Task: estimate the vdW-DF-C09 result for Pb2MnZnO4 [P4/mmm] (remark: not the ground state).
Answer: total magnetic moment per atom 0.00 μB per atom

Q: What does revTPSS give for MnRhNiGe [F-43m, cubic]?
A: The total magnetic moment per atom is 1.05 μB per atom.

Q: What does PBEsol give for MnCoPdPt [Pmm2, orthorhombic] (remark: not the ground state)?
A: The total magnetic moment per atom is 1.57 μB per atom.

Task: estimate the r2SCAN result for Co8Si3Ge [Pm, monoclinic] (AFM, alternating (010) planes).
Answer: total magnetic moment per atom 0.01 μB per atom

Task: estimate the PBEsol result for V2STe2 [P-6m2] (spins alternating (11-20) planes).
Answer: total magnetic moment per atom 0.00 μB per atom

Q: What does AM05 give for IrPtCo2Cu2 [P3m1] (+1.5% uniaxial strain along [0001])?
A: The total magnetic moment per atom is 0.66 μB per atom.

Task: estimate the r2SCAN result for MnFeCo4Ni2 [P3m1, trigonal].
Answer: total magnetic moment per atom 1.80 μB per atom

Task: estimate the vdW-DF-cx result for Fe2Co6NiSi3 [I4/mmm, tetragonal] (uniaxial [100] strain of -1%).
Answer: total magnetic moment per atom 0.99 μB per atom

Q: What does PBE+U give for GdRu4In2Sn4 [I-42m, tetragonal]?
A: The total magnetic moment per atom is 0.00 μB per atom.

Task: estimate the PBE result for LiFePO4 [Pnma] (+0.8% biaxial strain in the (100) plane) (remark: not the ground state).
Answer: total magnetic moment per atom 0.57 μB per atom
Measurements on unstrained LiFePO4 (orthorhombic olivine, Pnma) find a saturation moment per atom of 0.6286 μB (single crystal, in a saturating field, 5 K, pulsed-field magnetization).

Task: estimate the r2SCAN result for AgHgFeF6 [P-31c].
Answer: total magnetic moment per atom 0.00 μB per atom

Task: estimate the SCAN result for Fe2PtPd [Pmmm].
Answer: total magnetic moment per atom 1.74 μB per atom

Q: What does PBE give for Mn6AgZnN2 [P4/mmm, tetragonal] (uniaxial [110] strain of +3%)?
A: The total magnetic moment per atom is 1.05 μB per atom.

Task: estimate the PBEsol result for Ce2SbO2 [I4/mmm] (on the lattice of Ce2BiO2).
Answer: total magnetic moment per atom 0.20 μB per atom

Q: What does revPBE give for D022 VPd3 (under biaxial strain of -1.2% in the (001) plane)?
A: The total magnetic moment per atom is 0.17 μB per atom.

Task: estimate the PBE result for perovskite KCoF3 [Pm-3m] (on the lattice of KCrF3).
Answer: total magnetic moment per atom 0.60 μB per atom

Task: estimate the PBEsol+U result for GdYAs2 [R-3m, rhombohedral].
Answer: total magnetic moment per atom 1.75 μB per atom

Q: What does PBEsol give for ScCrFeCoO6 [R3, rhombohedral]?
A: The total magnetic moment per atom is 0.80 μB per atom.

Task: estimate the r2SCAN result for VSnTe4 [P-3m1, trigonal].
Answer: total magnetic moment per atom 0.24 μB per atom

Task: estimate the r2SCAN result for SrFeB3O7 [Cmme, orthorhombic].
Answer: total magnetic moment per atom 0.00 μB per atom

Task: estimate the PBE result for double perovskite Ba2CoReO6.
Answer: total magnetic moment per atom 0.20 μB per atom

Q: What does mBJ give for CoF2 [P42/mnm] (on the lattice of MnF2)?
A: The total magnetic moment per atom is 0.00 μB per atom.

Task: estimate the r2SCAN result for cubic iron(III) fluoride [Pm-3m, cubic] (under biaxial strain of +1.6% in the (001) plane).
Answer: total magnetic moment per atom 1.25 μB per atom

Q: What does PBE+U give for GdNi2Al3 [P6/mmm]?
A: The total magnetic moment per atom is 0.40 μB per atom.

Q: What does r2SCAN give for FeRu [Pm-3m] (-1% biaxial strain in the (001) plane)?
A: The total magnetic moment per atom is 0.00 μB per atom.

Task: estimate the LDA result for Cr4AlPbC2 [P-6m2] (on the lattice of Cr4AlGeC2).
Answer: total magnetic moment per atom 0.12 μB per atom

Q: What does PBEsol give for fcc cobalt?
A: The total magnetic moment per atom is 1.61 μB per atom.
Measurements on Co (Fm-3m) find a saturation moment per atom of 1.7 μB (fcc, approximate value).

Q: What does PBE give for SmSbTe [P4/nmm, tetragonal] (under biaxial strain of +1% in the (110) plane)?
A: The total magnetic moment per atom is 1.80 μB per atom.

Task: estimate the PBE result for CdMnSSe [Cm].
Answer: total magnetic moment per atom 1.25 μB per atom

Task: estimate the PBE result for LiCoF4 [P21/c, monoclinic] (+2% strain along the [010] axis, no transverse cell relaxation).
Answer: total magnetic moment per atom 0.00 μB per atom

Task: estimate the HSE06 result for vanadium diselenide [P-3m1, trigonal] (remark: not the ground state; doubtful).
Answer: total magnetic moment per atom 0.37 μB per atom

Task: estimate the PBEsol result for GdLaAg4Sn4 [P4mm, tetragonal] (under biaxial strain of +2% in the (110) plane, other dimensions fixed).
Answer: total magnetic moment per atom 0.69 μB per atom